How well do first-principles methods describe Ba2CaB6O12 (R-3)?

Lattice constant a
- calculated, HSE: 7.168 Å
- measured: 7.17 Å
- measured: 7.165 Å (diffraction structure determination)